First-principles data

## HfNNbO3 (P21, #4), (100) facet, t_film = 5.0 Å
PBE0@PBE results
theoretical Eg: 4.53 eV

## rutile HfO2, (001) facet, t_film = 11.3 Å
HSE06@PBE results
theoretical Eg: 5.08 eV
measured: bulk HfO2 (monoclinic, P21/c): band gap 6.0 eV (approximate)

## GaIn3SSeTe2, two-dimensional (2D) nanosheet
r2SCAN meta-GGA results
theoretical Eg: 1.75 eV

## Sb2Se2Te (R3m, #160), two-dimensional (2D) nanosheet, 2 ML
r2SCAN+rVV10 results
theoretical Eg: 0.46 eV

## α-quartz GeO2, (0001) facet, t_film = 9.5 Å
HSE06 hybrid DFT results
theoretical Eg: 5.20 eV
measured: bulk GeO2 (hexagonal, quartz type, P3121): band gap 6.6 eV

## NiAs-type SnCu (P63/mmc), (10-10) surface, 14.1 Å film
r2SCAN meta-GGA results
theoretical Eg: 0.00 eV

## MgO (F-43m, #216), (110) facet, t_film = 8.2 Å
HSE06@PBE results
theoretical Eg: 4.33 eV
measured: bulk MgO (Fm-3m): band gap 7.8 eV (direct)

## GaAlO3 (R3c)
rSCAN results
theoretical Eg: 4.65 eV
measured: GaAlO3 (alloy, R-3c): band gap 6.45 eV (film, XPS energy-loss onset)

## α-GaGeTe
HSE06 hybrid DFT results
theoretical Eg: 0.69 eV

## Mo2W (P-3m1, #164), (0001) facet, t_film = 10.9 Å
DFT-LDA results
theoretical Eg: 0.00 eV

## rh-In2O3, (0001) facet, t_film = 7.4 Å
DFT (PBE) results
theoretical Eg: 1.51 eV
measured: bulk In2O3 (rhombohedral (corundum-type), from the matched diffraction card and hexagonal indexing, R-3c): optical gap 3.08 eV (powder, UV-visible absorption)

## CaCuP (P63/mmc, #194), (11-20) facet, t_film = 8.0 Å
r2SCAN meta-GGA results
theoretical Eg: 0.99 eV
measured: CaCuP (hexagonal, planar Cu-P sheets, P63/mmc): band gap 0.9 eV (film, optical transmission and reflection)

## wurtzite ZnS (P63mc), (10-10) surface, 9.7 Å film
DFT-LDA results
theoretical Eg: 2.27 eV
measured: bulk ZnS (2H, P63mc): band gap 3.91 eV (2 K, gap at Gamma)

## wurtzite AsIn (P63mc, #186), (10-10) facet, t_film = 14.9 Å
PBEsol+D3 results
theoretical Eg: 0.52 eV
measured: AsIn (wurtzite, P63mc): band gap 0.48 eV (nanostructure, 10 K, polarized photocurrent spectroscopy)

## CdSb2Sn (P3m1, #156), (11-20) facet, t_film = 9.2 Å
DFT (PBEsol) results
theoretical Eg: 0.29 eV

## Al3As2P (Imm2, #44), (010) facet, t_film = 12.0 Å
HSE06@PBE results
theoretical Eg: 1.75 eV